Calculated properties

According to r2SCAN+rVV10, LaMgGa in P-62m has a calculated band gap of 0.00 eV.
According to r2SCAN meta-GGA, Sc2CO in I4_1/amd has a magnetic moment of 0.00 μB/atom.
According to DD-r2SCANH with spin-orbit coupling, alpha-NaFeO2-type SrHfN2 has an excess of the least direct gap over the band gap by DD-r2SCANH of 0.62 eV.
According to PBE with saddles, a layer of TiN (thickness 4 nm) with Zr atoms along the Σ = 5 (210) CSL boundaries has a log10 of the lifetime in hours of -0.35, a solution energy of copper of 0.170 eV, a migration barrier of copper of 0.892 eV and a boundary energy of 1.56 J/m².
According to DD-r2SCANH with spin-orbit coupling, arsenic(V) oxide (As2O5) in C2/c has an excess of the least direct gap over the band gap by DD-r2SCANH of 0.23 eV.
At the DFT-LDA level, Er2NiBi2 in P-4m2 (remark: 4f levels left out) shows a calculated band gap of 0.00 eV.
According to DFT (PBE), the (01-12) face of PdCu2 in P-3m1 has a surface energy of 1.43 J/m2.
According to r2SCAN meta-GGA, Li4NCl in R-3m has a formation energy of -1.01 eV/atom.
According to RPBE with the computational hydrogen electrode, Rh3Ru on Ru(0001) with an applied strain of −1.2% has an overpotential of oxygen reduction of 1.32 V and an overpotential of hydrogen evolution of 0.18 V.
According to r2SCAN+rVV10, B1 thallium(I) chloride has a density of 6.18 g/cm³, an energy above competing phases of 38 meV/atom and a cohesive energy of 3.01 eV/atom. When it is measured, the density is 6.37 g/cm³ (NaCl structure). When TlCl (Pm-3m) is measured, the cohesive energy is 2.6 eV per atom.
At the r2SCAN+rVV10 level, hafnon (hafnium silicate) shows a shear modulus of 116 GPa and a Young's modulus of 299 GPa. Experiment gives it a Young's modulus of 297 GPa (powder, nanoindentation).
According to HSE06 hybrid DFT, TlAl3P2S2 in I-4m2 has a calculated band gap of 2.51 eV.